NiCoIn (space group P63/mmc) by revPBE → density of states within about 0.2 eV of the Fermi level 1.268 states/eV per atom, spin polarisation near the Fermi level -49.07 %, largest spin moment on one atom 0.915 μB
Li2MgGa (space group P63/mmc) by DFT (PBE) → density of states within about 0.2 eV of the Fermi level 0.463 states/eV per atom
Ca2TiMnBi4 (space group P-4m2) by DFT (PBEsol) (remark: doubtful) → density of states within about 0.2 eV of the Fermi level 0.581 states/eV per atom, spin polarisation near the Fermi level -54.13 %, largest spin moment on one atom 3.485 μB
trigonal GST-124 by rev-vdW-DF2 → density of states within about 0.2 eV of the Fermi level 0.306 states/eV per atom
L12 Nb3Si by DFT (PBEsol) (remark: doubtful: the k-mesh, or the interpolation on it, may be too coarse) → density of states within about 0.2 eV of the Fermi level 0.934 states/eV per atom, mean Fermi velocity 3.050 10⁵ m/s
AgSn2 (space group Fm-3m) by MS2 (remark: doubtful) → density of states within about 0.2 eV of the Fermi level 0.511 states/eV per atom, mean Fermi velocity 10.49 10⁵ m/s
chromium sesquiselenide (Cr2Se3) (space group R-3) by DFT (r2SCAN) (remark: doubtful) → density of states within about 0.2 eV of the Fermi level 0.026 states/eV per atom
SnWTe4 (space group P-6m2), biaxially strained by +1.5% in the (0001) plane by r2SCAN+rVV10 → density of states within about 0.2 eV of the Fermi level 0.351 states/eV per atom
Cs2TlMnH6 (space group Fm-3m) by DFT (PBEsol) (remark: doubtful) → density of states within about 0.2 eV of the Fermi level 0.431 states/eV per atom
Hf3Te4 (space group R-3m) by DFT (r2SCAN) → density of states within about 0.2 eV of the Fermi level 0.680 states/eV per atom
BaSnO2S (space group P4/mmm), under 4 GPa pressure by DFT (PBE) (remark: doubtful) → density of states within about 0.2 eV of the Fermi level 0.073 states/eV per atom
IrO2 (space group P42/mnm), -2% uniaxial strain along [001] by SCAN → density of states within about 0.2 eV of the Fermi level 0.469 states/eV per atom, energy relative to the unstrained cell 6.892 meV/atom, uniaxial stress, positive in tension -10.46 GPa
Ru2PtNi (space group P2/m), at 12 GPa by optB88-vdW → density of states within about 0.2 eV of the Fermi level 1.486 states/eV per atom, mean Fermi velocity 3.145 10⁵ m/s
GeBiGaS4 (space group I-4m2), under 0.5 GPa pressure by DFT (PBE) (remark: doubtful) → density of states within about 0.2 eV of the Fermi level 0.099 states/eV per atom
B2 MgLa by LDA (VWN) → density of states within about 0.2 eV of the Fermi level 1.019 states/eV per atom, mean Fermi velocity 3.731 10⁵ m/s
Mn3Ga (space group P21/m), +1% biaxial strain in the (010) plane by DFT (r2SCAN) (remark: doubtful: the run may have ended in a false, metastable or unconverged electronic or spin state) → density of states within about 0.2 eV of the Fermi level 0.751 states/eV per atom, largest spin moment on one atom 3.397 μB [lab value: unstrained Mn3Ga (I4/mmm): ordered moment 3 μB (powder, for Mn, neutron diffraction)]